Computed values

We ran GGA-PBEsol on zinc blende Si0.5Ge0.5 ((001) in-plane biaxial strain of +0.5%) (remark: without LO-TO splitting) and found that its highest optical phonon frequency at Γ is 405 cm⁻¹. Measurements on Si0.5Ge0.5 (diamond-type random alloy, Fd-3m) find a highest zone-centre phonon of 490 cm⁻¹ (film, 300 K, Raman scattering). We ran PBE+rVV10L on h-BN ((0001) in-plane biaxial strain of -1.5%) (remark: doubtful) and found that its directional harmonic mean hole mass ⟨1/mh*⟩⁻¹ is 0.912 m_e. When CoNi2CuAl4 (space group Pmmm, orthorhombic) is calculated with SevenNet-l3i5 (machine-learned potential), the volume per atom is 12 Å³/atom. When In2GaAsSb2 (space group P3m1, trigonal) (pressurized to 1.5 GPa) is calculated with HSE06 hybrid DFT, the calculated Eg is 0.0 eV. We ran optB88-vdW on TaTe4 (space group P4/mcc, tetragonal) and found that its volume per atom is 31 Å³/atom. When TaTe4 (P4cc) is measured, the volume is 28.89 Å³/atom (diffraction). We ran r2SCAN meta-GGA on Ti6BC3 (space group Amm2, orthorhombic) and found that its calculated Eg is 0.0 eV. We ran PBE0 on TiO2(B) and found that its calculated Eg is 5.1 eV. Experimentally, it has a band gap of 3.0 eV (TiO2 (B), n-type). When Mg2ZnCdO4 (space group P-4m2, tetragonal) (under uniaxial strain of +1% in the [110] direction) is calculated with GGA-PBEsol (remark: doubtful), the directional harmonic mean hole mass ⟨1/mh*⟩⁻¹ is 0.691 m_e. When HfSi4C5 (space group R3m, rhombohedral) is calculated with GFN1-xTB (tight binding) (remark: doubtful), the directional harmonic mean hole mass ⟨1/mh*⟩⁻¹ is 2.032 m_e. We ran PBE+U on Ca2Ni2Ta3O10 (space group Fmm2, orthorhombic) and found that its formation energy is -2.7 eV per atom. When NaAlSi2O6 (space group C2/c, monoclinic) (in the NaScSi2O6 lattice) is calculated with HSEsol, the calculated Eg is 6.1 eV. We ran GGA-PBE on Pt6Li6Zn2SnGe (space group Fmm2, orthorhombic) and found that its near-Fermi-level density of states (DOS, window half-width ≈ 0.4 eV) is 0.392 states/eV per atom. We ran GGA-PBEsol on Sr3BaHF7 (space group Amm2) and found that its calculated Eg is 4.6 eV. When ordered Hg0.75Zn0.25 (space group Fm-3m, cubic) is calculated with PET-OMat-S (machine-learned potential), the formation energy is 0.1 eV per atom. We ran GGA-PBE on a two-dimensional (2D) nanosheet of TiPtSTe3 (isotropic in-plane strain of +0.75%) (remark: doubtful) and found that its E_vac − EF is 4.4 eV. When Se (space group P3_121, trigonal) ((0001) in-plane biaxial strain of +2%) is calculated with PBE+D3(BJ), the relative change in the (0001) interplanar spacing is -1.036 %. When Al8Te3Se3S2 (space group Pm, monoclinic) is calculated with PET-OMAD-S+D3(BJ) (machine-learned potential), the formation energy is -0.5 eV per atom. When YReRu2Si2 (space group Cmmm, orthorhombic) is calculated with GGA-PBE, the unit-cell edge length a is 5.579 Å, the length of lattice vector b is 9.329 Å, the unit-cell parameter c is 3.782 Å, the ρ_calc is 9.000 g/cm³, the average nearest-neighbor distance is 2.562 Å and the shortest Re nearest-neighbour distance is 2.484 Å. When Pt3Al4 (space group C2/m) is calculated with GGA-PBEsol, the formation energy is -0.7 eV per atom. We ran GGA-PBEsol on K2SiO3 (space group Cmc2_1, orthorhombic) (remark: without LO-TO splitting) and found that its highest optical phonon frequency at Γ is 985 cm⁻¹. When zinc blende AlP (space group F-43m, cubic) (under uniaxial strain of +3% in the [001] direction) is calculated with LAK, the E_strain is 6.124 meV per atom and the uniaxial tensile stress (negative in compression) is 3.248 GPa. When MnFe2Co2Ni7 (space group Pmmm, orthorhombic) ((001) in-plane biaxial strain of -1%) is calculated with MEAM (force field), the volume per atom is 11 Å³/atom. We ran GGA-PBEsol on ZrVSi2 (space group Pmc2_1, orthorhombic) (in the ZrTiSi2 lattice) and found that its average nearest-neighbor distance is 2.523 Å and its mean bond length between the V site and its 7 nearest neighbours is 2.687 Å. When CdSiNSb (space group P3m1, trigonal) is calculated with PBEsol0, the calculated lowest direct band-gap energy E_dir is 0.848 eV.